Computed values

* Nowotny–Juza lithium zinc nitride, at 10 gigapascals: GW (G₀W₀@PBEsol) calculated smallest valence-to-conduction band gap at the same k-point 1.977 eV; vs measured: LiZnN (F-43m) at ambient pressure: band gap 1.91 eV (at an unstated temperature)
* zinc-blende ZnS (F-43m), +1% [111] uniaxial strain: GGA-PBE calculated smallest valence-to-conduction band gap at the same k-point 2.175 eV; vs measured: unstrained ZnS (zinc blende, F-43m): band gap 3.68 eV (direct, bulk)
* ordered AlAs0.5Sb0.5 (P-4m2), under biaxial strain of -1% in the (001) plane: HSE03 calculated smallest valence-to-conduction band gap at the same k-point 1.235 eV
* cubic sodium sulfide, under biaxial strain of +1% in the (001) plane: GW (G₀W₀@PBE) calculated smallest valence-to-conduction band gap at the same k-point 4.142 eV
* CdTe (cadmium telluride), under biaxial strain of -1.2% in the (001) plane: PBE0 calculated smallest valence-to-conduction band gap at the same k-point 2.131 eV; vs measured: unstrained CdTe (F-43m): band gap 1.45 eV (bulk)
* ScAlN2 (P-4m2): DFT-LDA calculated smallest valence-to-conduction band gap at the same k-point 2.811 eV
* MgO (magnesium oxide), at 6 gigapascals: HSEsol calculated smallest valence-to-conduction band gap at the same k-point 6.789 eV; vs measured: MgO (rock salt, Fm-3m) at ambient pressure: band gap 7.7 eV
* InCl (indium(I) chloride) (Fm-3m): PBE+SOC calculated smallest valence-to-conduction band gap at the same k-point 1.413 eV
* InP (indium phosphide), +1.5% [001] uniaxial strain: HSE06 hybrid DFT calculated smallest valence-to-conduction band gap at the same k-point 1.427 eV; vs measured: unstrained InP (F-43m): band gap 1.34 eV (298 K)
* chalcopyrite-type LiPN2: GGA-PBE calculated smallest valence-to-conduction band gap at the same k-point 4.644 eV
* Li3Sb (Fm-3m): GGA-PBEsol calculated smallest valence-to-conduction band gap at the same k-point 2.393 eV; vs measured: Li3Sb (Fm-3m): smallest direct gap 3.1 eV (film, optical)
* C (Fd-3m), +1.6% uniaxial strain along [001], other dimensions held: GGA-PBEsol calculated smallest valence-to-conduction band gap at the same k-point 5.376 eV; vs measured: unstrained C (diamond, Fd-3m): smallest direct gap 7.4 eV (300 K)
* half-Heusler zirconium nickel tin: GW (G₀W₀@LDA) calculated smallest valence-to-conduction band gap at the same k-point 1.373 eV; vs measured: smallest direct gap 1.0 eV (half-Heusler, single crystal, optical reflectivity with Kramers-Kronig analysis)
* AlBP2 (R3m): GLLB-SC calculated smallest valence-to-conduction band gap at the same k-point 1.997 eV
* GaAl2P2As (I-4m2): PBEsol+D3(BJ) calculated smallest valence-to-conduction band gap at the same k-point 1.639 eV
* antiperovskite Ca3NSb, at the lattice parameters of Ca3NBi: HSE06@PBE calculated smallest valence-to-conduction band gap at the same k-point 1.355 eV